In the lab, GeS (orthorhombic (GeS-type, Pnma)) shows an ionisation energy of 5.7 eV (photoemission).
Task: estimate the r2SCAN+rVV10 result for a 2D slab of GeS in P6<sub>3</sub>mc, No. 186 (3L) (remark: doubtful).
Answer: ionization energy 6.4 eV

Task: estimate the MACE-MPA-0 (machine-learned potential) result for the (11-20) face of PtU in R-3m, No. 166 (5.7 Å thick film).
Answer: surface energy 1.5 J/m2

Task: estimate the SCAN+rVV10 result for Ag4Hg2Sn2SOTe6 in Cm (remark: doubtful: it includes the strain energy of another functional's geometry).
Answer: formation energy -0.2 eV/atom

Q: What does DFT-r2SCAN give for the (10-11) face of Pt<sub>2</sub>RhSn<sub>4</sub> in R-3m, No. 166 (10.9 Å thick film)?
A: The calculated band gap is 0.0 eV.

Task: estimate the DFT-PBEsol result for BrCl<sub>4</sub>ITeTl<sub>2</sub> in I4, No. 79.
Answer: mean electron effective mass 0.74 m_e

Task: estimate the DFT-HSE06 result for the (1 1 0) face of InPd<sub>4</sub>Y<sub>5</sub> in P4/mmm, No. 123 (4.9 Å thick film) (remark: doubtful).
Answer: density of states within about 0.2 eV of the Fermi level 0.477 states/eV per atom

Q: What does DFT-r2SCAN give for a substitutional tantalum impurity at the zirconium site (Ta<sub>Zr</sub>) (next to 12 Mn and 4 Zr) in AlMn<sub>8</sub>Zr<sub>3</sub> in P3m1, No. 156 (substitution level 1/9) (remark: doubtful)?
A: The density of states within about 0.4 eV of the Fermi level is 0.910 states/eV per atom, the spin polarisation near the Fermi level is -0.89 %, the net spin moment of the cell is 2.671 μB and the largest spin moment on one atom is 2.392 μB.

Task: estimate the BLYP result for the neutral zinc vacancy (V<sub>Zn</sub>) in a sheet of In<sub>2</sub>S<sub>4</sub>Zn (vs. pure elements, 28 atoms/cell) (remark: doubtful: it includes the strain energy of another functional's geometry).
Answer: formation energy 3.8 eV

Task: estimate the MACE-MPA-0 (machine-learned potential) result for In<sub>3</sub>Sr<sub>4</sub>Zn in P4/mmm, No. 123.
Answer: formation energy -0.4 eV/atom

Q: What does r2SCAN+D3(BJ)-ATM+SOC give for ordered Cd<sub>0.75</sub>Zn<sub>0.25</sub>S<sub>0.25</sub>Te<sub>0.75</sub> in R3m, No. 160?
A: The hole mass (harmonic mean over directions) is 0.174 m_e.

Task: estimate the DFT-PBEsol result for Ba<sub>2</sub>BiSb<sub>3</sub> in C2/m, No. 12.
Answer: density 7.213 g/cm³, mean distance to the nearest neighbour 3.374 Å, mean distance from Bi to its 6 nearest neighbours 3.234 Å and mean distance from Sb to its 6 nearest neighbours 3.267 Å

Task: estimate the vdW-DF-cx result for a substitutional indium impurity at the gold site (In<sub>Au</sub>) in AuNi<sub>4</sub>S<sub>8</sub> in F-43m, No. 216 (substitution level 1/4).
Answer: density of states within about 0.4 eV of the Fermi level 0.592 states/eV per atom